Crystal & Space group & Functional & Average volume per atom [A^3/atom] & expt. \\
\hline
SrScSi$_4$ (strontium scandium silicide) & I-4m2, no. 119 & DFT-r2SCAN & 20.1 & - \\
ZnPTe3 & C2/m & optB88-vdW & 30.5 & - \\
WMoSi4 & Cmme & PET-OMat-S (machine-learned potential) & 13.6 & - \\
Ti-Fe-Co compound Ti$_4$FeCo$_3$ & Im-3m, no. 229 & EAM (force field) & 14.1 & - \\
ordered Sn$_{0.5}$Ge$_{0.5}$Se$_{0.5}$Te$_{0.5}$ & R3m, no. 160 & DFT-PBEsol & 26.2 & - \\
LaRu$_2$P$_2$ (lanthanum ruthenium phosphide) & I4/mmm, no. 139 & DFT-PBEsol & 17.1 & - \\
ordered In$_{0.25}$Ga$_{0.25}$Al$_{0.5}$P & R3m, no. 160 & DFT-PBE & 22.2 & - \\
zincblende MgSe & - & vdW-DF & 28.2 & - \\
ordered AlP$_{0.5}$Sb$_{0.5}$ & R3m, no. 160 & DFT-r2SCAN & 24.7 & - \\
ordered Na$_{0.5}$Li$_{0.5}$NbO$_3$ & C2/c, no. 15 & DFT-r2SCAN & 13.1 & - \\
Al & I4/mmm, no. 139 & RPBE & 16.8 & Al (Fm-3m): volume 16.60 Å³/atom (diffraction) \\
ordered InGaSb$_{0.5}$As$_{0.5}$Bi & R3m, no. 160 & DFT-PBEsol & 31.7 & - \\
CrReO$_4$ (chromium rhenium oxide) & P-43m, no. 215 & WC & 13.6 & CrReO4 (C2/m): volume 10.23 Å³/atom (diffraction) \\
Ru-Rh compound RuRh & C2/m, no. 12 & PET-MAD-S 1.6 (machine-learned potential) & 13.6 & - \\
ordered Mg$_{0.5}$Cd$_{0.5}$S & Cm, no. 8 & DFT-r2SCAN & 24.0 & - \\
MnCoNi2 & F-43m & MEAM (force field) & 11.3 & - \\